Computed values

## K2As2SnS6 in No. 147
DFT-r2SCAN results
theoretical E_gap: 1.58 eV
expt.: band gap = 1.89 eV (powder, diffuse reflectance)